Calculated properties

According to PET-MAD-S 1.6 (machine-learned potential), tetragonal CsCdAs [P4/nmm, no. 129] (remark: without LO-TO splitting) has a highest phonon wavenumber at q = 0 (without LO–TO splitting) of 163 cm-1.
At the PET-OMat-S (machine-learned potential) level, trigonal Ca3EuSn8 [P-3m1, no. 164] shows a B0 of 35 GPa.
At the PBEsol level, rhombohedral Sn4SSe2Te [R3m, no. 160] (remark: doubtful: the gap is so narrow that the bands may be inverted) shows a hole effective mass (harmonic mean over directions) of 0.153 mₑ.
At the PBEsol level, TiIr2Cu [I4/mmm] shows a formation energy from the elements of -0.5 eV per atom.
According to HSE06, tetragonal La2Mn2O3S2 [I4/mmm, no. 139] has a net magnetization of 0.0 μB/atom.
According to r2SCAN, rhombohedral NaYBi2O6 [R3, no. 146] (on the lattice of NaScBi2O6) has an average nearest-neighbor distance ⟨dNN⟩ of 2.144 Å and an average Y-site bond length (6 nearest neighbors) of 2.251 Å.
At the PBEsol level, CsLi2As [R-3m] shows a lowest ω_opt(Γ) (< 0 if imaginary) of 35.16 cm-1.
At the PBEsol level, SrCaHf2O6 [Imm2] shows a lowest ω_opt(Γ) (< 0 if imaginary) of 29.19 cm-1, a mean high-frequency relative permittivity of 4.469 and an orientationally averaged refractive index in the long-wavelength limit of 2.114.
According to PBEsol, tetragonal V4Rh [I4/m, no. 87] has a lowest ω_opt(Γ) (< 0 if imaginary) of 178.7 cm-1.
At the r2SCAN level, monoclinic NaAgLi2ZrO4 [Cm, no. 8] shows a static dielectric constant κ of 13.
Experimentally, NiCuC4N4 (Cmcm) has c = 6.18 Å (295 K, powder X-ray diffraction, on the paper's own axes). According to r²SCAN+D3(BJ), orthorhombic NiCuC4N4 [Cmcm, no. 63] (remark: doubtful: two programs disagree under rVV10) has a cell length c of 6.041 Å.
At the optB86b-vdW level, tetragonal La5YAu4Ga2 [I4mm, no. 107] shows a calculated bandgap energy of 0.0 eV.
According to PET-MAD-S 1.6+D3(BJ) (machine-learned potential), Ga2AlAs3 [P3m1] (at 1 GPa) has a mean κ_lat (T = 300 K) of 36.70 W/(m K), a κL (⊥ c, 300 K) of 39.13 W/(m K), a lattice thermal conductivity parallel to c (300 K) of 31.84 W/(m K) and an isotropic average of the lattice thermal conductivity tensor at 300 K in the absence of isotopic disorder of 37.26 W/(m K).
At the PBEsol level, trigonal Rb2PdF6 [P-3m1, no. 164] (remark: without LO-TO splitting) shows a highest phonon wavenumber at q = 0 (without LO–TO splitting) of 576 cm-1.
According to BEEF-vdW, AlSBr [C2/m] has a lowest ω_opt(Γ) (< 0 if imaginary) of 34.52 cm-1.
According to r²SCAN+SOC, HfTi3C2 [Pm] has a formation energy from the elements of -0.8 eV per atom.